First-principles data

HfZr2Zn3 (I4/mmm), I4/mmm atomic arrangement with 67% mixed pairs; r2SCAN; crystal density: 8.524 g/cc; avg. NN distance r_NN: 2.850 Å; lattice parameter along the a axis: 4.675 Å; cell length c: 19.86 Å
Sn4S2SeTe (R3m); r2SCAN; crystal density: 5.617 g/cc; avg. NN distance r_NN: 2.877 Å; lattice parameter along the a axis: 4.233 Å; cell length c: 42.61 Å; average nearest-neighbor distance at the 6-coordinate Sn site: 3.031 Å
Au2ZnO4 (I41/a); r2SCAN; crystal density: 10.34 g/cc; avg. NN distance r_NN: 2.021 Å; lattice parameter along the a axis: 5.672 Å; cell length c: 10.45 Å; average nearest-neighbor distance at the 4-coordinate Au site: 2.018 Å
ordered Hf1.5Zr0.5Sb2O (Amm2); r2SCAN; crystal density: 5.754 g/cc; avg. NN distance r_NN: 2.286 Å; lattice parameter along the a axis: 7.787 Å; lattice parameter b: 7.785 Å; cell length c: 10.91 Å; average nearest-neighbor distance at the 4-coordinate Sb site: 2.874 Å
CdPb4S5 (I4/mmm); HSE06; crystal density: 7.087 g/cc; avg. NN distance r_NN: 2.719 Å; lattice parameter along the a axis: 4.192 Å; cell length c: 29.37 Å; average nearest-neighbor distance at the 6-coordinate S site: 2.957 Å
HgGeO3 (R-3c); r2SCAN; crystal density: 9.936 g/cc; avg. NN distance r_NN: 1.994 Å; lattice parameter along the a axis: 5.315 Å; cell length c: 13.17 Å; average nearest-neighbor distance at the 3-coordinate Hg site: 2.243 Å
V2FeC2 (Cmc2_1); r2SCAN; crystal density: 6.386 g/cc; avg. NN distance r_NN: 1.991 Å; lattice parameter along the a axis: 2.897 Å; lattice parameter b: 9.113 Å; cell length c: 7.161 Å; average nearest-neighbor distance at the 4-coordinate Fe site: 2.042 Å
WV2Ge2Si4 (C2/m); r2SCAN; crystal density: 7.436 g/cc; avg. NN distance r_NN: 2.562 Å; lattice parameter along the a axis: 12.39 Å; lattice parameter b: 3.208 Å; cell length c: 7.883 Å; angle between the a and c axes of the conventional cell: 129.2 °
Sn3MgO4 (Amm2); r²SCAN+rVV10; crystal density: 5.402 g/cc; avg. NN distance r_NN: 2.089 Å; lattice parameter along the a axis: 3.830 Å; lattice parameter b: 7.486 Å; cell length c: 9.530 Å; average nearest-neighbor distance at the 4-coordinate Mg site: 1.998 Å
RhC6N6H3 (P-31m); HSE06; crystal density: 1.969 g/cc; avg. NN distance r_NN: 1.223 Å; lattice parameter along the a axis: 6.714 Å; cell length c: 5.662 Å; average nearest-neighbor distance at the 6-coordinate Rh site: 2.002 Å [observed: a = 6.56, c = 5.89 Å (trigonal)]
CrNi4 (I4/m); PBEsol; crystal density: 9.153 g/cc; avg. NN distance r_NN: 2.432 Å; lattice parameter along the a axis: 5.505 Å; cell length c: 3.433 Å; average nearest-neighbor distance at the 12-coordinate Ni site: 2.452 Å
NpAsS (P4/nmm); PBEsol; crystal density: 9.997 g/cc; avg. NN distance r_NN: 2.717 Å; lattice parameter along the a axis: 3.797 Å; cell length c: 7.928 Å; average nearest-neighbor distance at the 5-coordinate S site: 2.736 Å [observed: a = 3.883, c = 8.344 Å (ZrSiS type)]
Rb2MnFeC6N6 (Fm-3m); r2SCAN; crystal density: 2.542 g/cc; avg. NN distance r_NN: 1.595 Å; lattice parameter along the a axis: 10.46 Å; average nearest-neighbor distance at the 24-coordinate Rb site: 3.747 Å
CuInSn (F-43m), -1% axial strain in the [100] direction; r2SCAN; crystal density: 7.700 g/cc; avg. NN distance r_NN: 2.743 Å; d_min(Cu–first shell): 2.742 Å; maximum distance from Cu to its first-shell neighbors: 2.759 Å
tantalum phosphide (TaP) (P6_3mc); r2SCAN; crystal density: 8.984 g/cc; avg. NN distance r_NN: 2.404 Å; lattice parameter along the a axis: 3.457 Å; cell length c: 7.567 Å; average nearest-neighbor distance at the 4-coordinate P site: 2.421 Å [observed: TaP (I41md): density 11.1 g/cm³ (given as specific gravity)]
NiPd4Se (C2/m); r2SCAN; crystal density: 10.64 g/cc; avg. NN distance r_NN: 2.564 Å; lattice parameter along the a axis: 9.215 Å; lattice parameter b: 4.333 Å; cell length c: 5.427 Å; angle between the a and c axes of the conventional cell: 125.8 °
Ta6CP5 (Amm2); r2SCAN; crystal density: 10.30 g/cc; avg. NN distance r_NN: 2.296 Å; lattice parameter along the a axis: 6.400 Å; lattice parameter b: 10.39 Å; cell length c: 6.074 Å; average nearest-neighbor distance at the 5-coordinate P site: 2.482 Å
LaInWO6 (P312); HSE06; crystal density: 6.896 g/cc; avg. NN distance r_NN: 2.008 Å; lattice parameter along the a axis: 5.394 Å; cell length c: 5.099 Å; average nearest-neighbor distance at the 6-coordinate In site: 2.153 Å
VZrCN (R3m); r2SCAN; crystal density: 6.555 g/cc; avg. NN distance r_NN: 2.162 Å; lattice parameter along the a axis: 3.119 Å; average nearest-neighbor distance at the 6-coordinate Zr site: 2.265 Å
HfW4Se5Te5 (P3m1); r²SCAN+rVV10; crystal density: 8.992 g/cc; avg. NN distance r_NN: 2.649 Å; lattice parameter along the a axis: 3.517 Å; cell length c: 33.55 Å; average nearest-neighbor distance at the 6-coordinate W site: 2.632 Å
manganese telluride (MnTe) (P4/nmm); rVV10 (remark: not the ground state); crystal density: 6.650 g/cc; avg. NN distance r_NN: 2.588 Å; lattice parameter along the a axis: 3.740 Å; cell length c: 6.518 Å; average nearest-neighbor distance at the 8-coordinate Mn site: 2.616 Å [observed: MnTe (hexagonal, P63/mmc): density 6 g/cm³ (298 K)]
wurtzite magnesium telluride; PBEsol; crystal density: 3.775 g/cc; avg. NN distance r_NN: 2.788 Å; lattice parameter along the a axis: 4.562 Å; cell length c: 7.413 Å; average nearest-neighbor distance at the 4-coordinate Mg site: 2.789 Å [observed: density 3.85 g/cm³ (wurtzite), a = 4.54, c = 7.395 Å]
Sr2AuO2I (R-3m); PBEsol; crystal density: 6.063 g/cc; avg. NN distance r_NN: 2.378 Å; lattice parameter along the a axis: 4.095 Å; cell length c: 30.05 Å; average nearest-neighbor distance at the 2-coordinate Au site: 1.997 Å
K2Pd2CoS4 (Fmmm), ↑↓↑↓ spin stacking of (010) planes; PBEsol; crystal density: 3.990 g/cc; avg. NN distance r_NN: 2.483 Å